Calculated properties

- PbSbO2Br (space group P21/m): HSE06 calculated band gap 3.38 eV; vs expt.: PbSbO2Br (alloy, I4/mmm): band gap = 2.67 eV (UV/Vis diffuse reflectance)